DFT results

crystal  symmetry  case  experimental value  method  remark  result
Cu2NF  P-4m2  at 15 GPa  -  PET-OMat-S (machine-learned potential)  -  mean atomic volume 11 Å3/atom
zinc-blende GaAs  F-43m  -2% biaxial strain in the (110) plane  unstrained GaAs (F-43m): density 5.34 g/cm³ (single crystal)  PBEsol  -  mass per unit volume 5.449 g/cm^3; mean distance to the closest neighbouring atom 2.418 angstrom; minimum first-shell coordination distance d_min of Ga 2.418 angstrom; longest Ga–neighbour distance in the first coordination sphere 2.440 angstrom; strain along the (110) plane normal 1.218 %
GaPbMn6C2  P4/mmm  -  -  WC  doubtful: it includes the strain energy of another functional's geometry  formation enthalpy 0.0 eV per atom
L12 FePt3  -  -  Fe0.25Pt0.75 (alloy, Fm-3m): saturation moment per atom 0.94 μB (4.2 K, magnetization)  PW91  not the ground state  magnetic moment 1.1 μB/atom
CuAu-ordered GaAlAs2  P-4m2  +2% biaxial strain in the (001) plane  -  LDA  -  E(ε) − E(0) 6.295 meV atom⁻¹; mean in-plane stress (negative in compression) 2.211 GPa
AgCuN  P-6m2  -  -  RPBE  -  DOS within ~0.2 eV of EF 0.401 states/eV per atom; mean Fermi speed 5.285 10⁵ m/s
ordered Cs0.5K0.5Cl  R-3m  at 2 GPa  -  PBEsol  -  ε(0) 5
SnSi5  P21/m  +2% biaxial strain in the (001) plane  -  GW (G0W0 from PBE)  -  calculated Eg 0.8 eV
CoRuSi2  P21  -3% biaxial strain in the (001) plane  -  r2SCAN  -  calculated Eg 0.0 eV
AlGa2As2Sb  I-4m2  +1% biaxial strain in the (001) plane, other dimensions held  -  HSE06  -  calculated lowest direct bandgap 0.845 eV
ordered Cs0.5K0.5NbO3  P4/mmm  -  -  PBEsol  -  minimum optical phonon frequency ω_min at the Γ point (imaginary modes negative) -277.2 1/cm; mean electronic dielectric constant ε∞ 7.123; zero-frequency electronic refractive index (directional average) 2.669
monoclinic HfO2  P21/c  -  -  PBEsol  -  harmonic average of the effective mass of holes over crystal directions 2.551 m_0
In2Ba  P4/nmm  -  -  PBEsol  -  mean atomic volume 33 Å3/atom
ordered Mg0.5Zn0.5O  C2/m  -  Mg0.5Zn0.5O (alloy, P63mc): band gap 4.5 eV (film)  PBEsol  -  calculated lowest direct bandgap 2.372 eV
Mo2W  Fmmm  -1% uniaxial strain along [010]  -  MACE-MPA-0 (machine-learned potential)  -  mean atomic volume 16 Å3/atom
Pt2Rh2LaSm  Imm2  -  -  r2SCAN  -  DOS within ~0.2 eV of EF 0.935 states/eV per atom; spin polarization P close to the Fermi level 50.04 %; maximum atom-resolved spin moment 5.554 μB
GeV3C3Sn  Pmm2  at 6 GPa  -  PBEsol  -  longest C–neighbour distance in the first coordination sphere 2.113 angstrom; ΔV/V0 -3.913 %
FeMoTi2  P2/m  -1% uniaxial strain along [001]  -  EAM (force field)  doubtful: it relaxed to a cell whose proportions differ from the given one's by over 8%  E(ε) − E(0) 0.638 meV atom⁻¹; axial stress under uniaxial loading (tensile positive) -1.369 GPa
MoRu  P4/mmm  on the lattice of MoCu  -  PBEsol  -  mean distance to the closest neighbouring atom 2.562 angstrom; average distance from the Ru site to its 12 nearest neighbors 2.669 angstrom
rock-salt AgBr  Fm-3m  at 4 GPa  AgBr (Fm-3m) at ambient pressure: volume 24.04 Å³/atom (diffraction)  GFN1-xTB (tight binding)  -  mean atomic volume 24 Å3/atom
ordered In0.5Ga0.5AlO3  R3  -  -  PBEsol  -  conduction-band effective mass 0.30 m_0
KBe2BO3F2  R32  -1.6% uniaxial strain along [11-20]  unstrained KBe2BO3F2 (R32): volume 11.78 Å³/atom (diffraction)  PBEsol  -  mean atomic volume 12 Å3/atom
RePdS4  P2/m  on the lattice of PtReS4  -  rev-vdW-DF2  -  mean distance to the closest neighbouring atom 2.390 angstrom; average distance from the Pd site to its 6 nearest neighbors 2.435 angstrom
MgGeAs2  R-3m  -  -  PBEsol  -  DOS within ~0.2 eV of EF 0.530 states/eV per atom; mean Fermi speed 6.551 10⁵ m/s